Task: estimate the hybrid DFT (HSE06) result for a neutral S-on-Hg antisite (site 1 of 2) in Zn₄Hg₂S₅Se [P3m1, No. 156] (36-atom host supercell).
Answer: theoretical widest gap near the Fermi level 1.758 eV and theoretical gap between filled and empty levels 1.758 eV

Task: estimate the DFT (r2SCAN) result for the (101) surface of Ti3Fe2Ga [P4/mmm] (8.3 Å film).
Answer: mean distance to the nearest neighbour 2.475 Å, distance between the film's outermost nuclei 6.968 Å and shortest distance between two atoms 2.287 Å

Task: estimate the DFT (PBEsol) result for a neutral Ti-on-Si antisite in Ti₂TaC₂Si [P3̄m1, No. 164] (48-atom cell, μ_i = μ_i(pure element)).
Answer: formation energy 1.7 eV

Task: estimate the SG4 result for an Al substitutional on Zn (next to 6 Ag and 2 Au) in Zn₆Ag₅Au [Cmmm, No. 65] (1/18 substitution).
Answer: density of states within about 0.4 eV of the Fermi level 0.241 states/eV per atom

Q: What does DFT (r2SCAN) give for a neutral Zr-on-Sn antisite (site 1 of 2) in Sn₂TiZr₂Se₁₀ [P3m1, No. 156] (45-atom cell, μ_i = μ_i(pure element)) (remark: doubtful: it includes the strain energy of another functional's geometry)?
A: The formation energy is -2.8 eV.

Q: What does BEEF-vdW give for the (100) AlZr₂Si₂ surface [Immm, No. 71] (7.7 Å thick)?
A: The theoretical band gap is 0.0 eV.

Task: estimate the DFT (r2SCAN) result for the (110) CuPt₃ surface [P4/mmm, No. 123] (5.8 Å thick).
Answer: mean distance to the nearest neighbour 2.631 Å, distance between the film's outermost nuclei 3.901 Å and shortest distance between two atoms 2.608 Å

Task: estimate the PBEsol+DMFT result for Heusler AlCo₂Ta.
Answer: largest lasting moment of a d shell in the paramagnet 0.494 μB and largest instantaneous moment of a d shell 1.456 μB

Q: What does DFT (PBEsol) give for Pt₈Ca₃Sr [Cm, No. 8]?
A: The density of states within about 0.4 eV of the Fermi level is 0.572 states/eV per atom.

Task: estimate the MACE-MPA-0 (machine-learned potential) result for Cu₂Ag₂Ba₂SeS₃ [Cm, No. 8].
Answer: highest zone-centre vibration of the computed cell 353.7 cm⁻¹

Q: What does hybrid DFT (HSE06) give for SrSnO3 [R-3c]?
A: The volume is 13 Å³ per atom.
As measured, SrSnO3 (Pnma) has a volume of 13.07 Å³/atom (diffraction).

Task: estimate the r2SCAN+rVV10 result for a Br substitutional on I in TcNa₂I₆ [R3̄, No. 148] (1/24 substitution).
Answer: lattice constant a 7.482 Å, lattice constant c 18.79 Å, mean distance from the doped site to its 3 nearest neighbours 2.791 Å and change in volume per atom -0.807 %

Q: What does DFT (r2SCAN) give for a neutral vacancy on the Po sublattice in HfPo [P6₃/mmc, No. 194] (36-atom host supercell)?
A: The density of states within about 0.4 eV of the Fermi level is 0.589 states/eV per atom.

Q: What does PBEsol+DMFT give for FeCsS₂O₈ [P3̄, No. 147] (remark: not the ground state)?
A: The largest lasting moment of a d shell in the paramagnet is 4.726 μB and the largest instantaneous moment of a d shell is 4.751 μB.

Q: What does DFT (r2SCAN) give for a Mo substitutional on Zr (site 3 of 7) in TaZr₇C₄N₄ [Pm, No. 6] (1/21 substitution)?
A: The lattice constant a is 7.756 Å, the lattice constant b is 3.204 Å, the lattice constant c is 7.868 Å, the mean distance from the doped site to its 6 nearest neighbours is 2.261 Å and the change in volume per atom is -0.756 %.

Q: What does DFT (PBEsol) give for chalcopyrite AlAgS₂ [I4̄2d, No. 122]?
A: The bulk modulus is 75 GPa.

Task: estimate the DFT (r2SCAN) result for a neutral Ga-on-Au antisite (9-fold site) in Ga₂Ag₃Au₈ [Cmmm, No. 65] (26-atom cell, μ_i = μ_i(pure element)).
Answer: formation energy 0.2 eV

Task: estimate the DFT (r2SCAN) result for a Ca substitutional on Mg (4-fold site) in Ag₄YMg₆ [P6̄m2, No. 187] (1/18 substitution).
Answer: lattice constant a 8.630 Å, lattice constant c 3.671 Å, mean distance from the doped site to its 4 nearest neighbours 2.925 Å and change in volume per atom 2.006 %

Q: What does DFT (PBEsol) give for an O substitutional on F in AgAuF₆ [P312, No. 149] (1/18 substitution)?
A: The net spin moment of the cell is 1 μB and the largest spin moment on one atom is 0.432 μB.

Task: estimate the WC result for ReB2-type RuB₂ (remark: doubtful: it includes the strain energy of another functional's geometry).
Answer: formation energy -0.3 eV per atom

Task: estimate the DFT (r2SCAN) result for the (100) Zn₈PdCa₃ surface [C2/m, No. 12] (8.7 Å thick).
Answer: work function 3.5 eV

Task: estimate the DFT (PBEsol) result for a neutral O vacancy in Ba2ZrPdO6 [Fm-3m] (40-atom cell, from the pure elements).
Answer: formation energy 2.5 eV

Task: estimate the r2SCAN+SOC result for the (100) CuAg surface [P4/nmm, No. 129] (7.1 Å thick).
Answer: work function 4.1 eV

Task: estimate the DFT (r2SCAN) result for a W substitutional on Y in fergusonite VYO₄ (1/4 substitution) (remark: doubtful: two programs disagree under PBEsol).
Answer: largest spin moment on one atom 1.050 μB